With DFT (r2SCAN), we obtain for the (11-22) surface of Ta2Cr3Si (P63/mmc) (no spin) a surface energy of 3.31 J/m2.
With derived from AMSET without the carriers' screening of phonons (r2SCAN's bands fitted to HSE06's, with spin-orbit coupling), and from the phonons' Boltzmann equation (r2SCAN+rVV10), we obtain for wurtzite CdS (P63mc) a peak p-type ZT at 600 K with the lattice thermal conductivity scaled from 300 K of 0.16.
With r2SCAN+rVV10, we obtain for cesium bismuth zinc telluride (CsBiZnTe3) (Cmcm) a highest AO figure of merit for longitudinal acoustic waves of 931.84 10⁻¹⁵ s³/kg, a maximum n⁷p²/(ρv) for Brillouin scattering of 15227 10⁻⁹ m² s/kg, a pressure dependence of the mean index of refraction d⟨n⟩/dP of 73.42 10⁻³ per GPa and a stress-optical constant C_max of 112.7 per TPa.
Calculations on the (013) face of NbVCr intermetallic (Imma) with DFT (r2SCAN) yield a surface energy of 2.85 J/m2.
Calculations on Sr2GeO4 (Fd-3m) with hybrid DFT (HSE06) yield a magnetic moment of 0.00 μB per atom.
With r2SCAN+rVV10, we obtain for lithium scandium tungsten oxide (LiScW2O8) (C2/c) a modulus of elasticity in shear of 56 GPa and a Young's modulus E of 143 GPa.
With DFT (r2SCAN), we obtain for the (112) face of Sm2Ir2Cu intermetallic (Immm) a work function φ of 3.37 eV.
With DFT (r2SCAN), we obtain for yttrium manganese silicide (YMnSi) (P4/nmm) a volumetric mass density of 4.93 g/cm^3, an energy above the convex hull of competing phases of -15 meV atom⁻¹, a cohesive energy per atom of 4.68 eV/atom and a N(EF) of 0.38 per eV per atom.
With DFT (r2SCAN), we obtain for Ge1 S2 (I-42d) a V/N of 24.2 Å^3/atom. In the lab, Ge1 S2 (I-42d) shows a volume of 22.88 Å³/atom (diffraction).
Calculations on the (100) face of SrZnIn2Sn intermetallic (I4mm) with DFT (r2SCAN) yield a surface energy of 0.55 J/m2.
Calculations on the (11-20) face of potassium gold telluride (KAuTe) (P63/mmc) with r2SCAN+rVV10 yield a surface energy of 0.40 J/m2.
With DFT (r2SCAN), we obtain for scandium telluride (Sc2Te3) (R-3c) a formation energy from the elements of -1.41 eV/atom.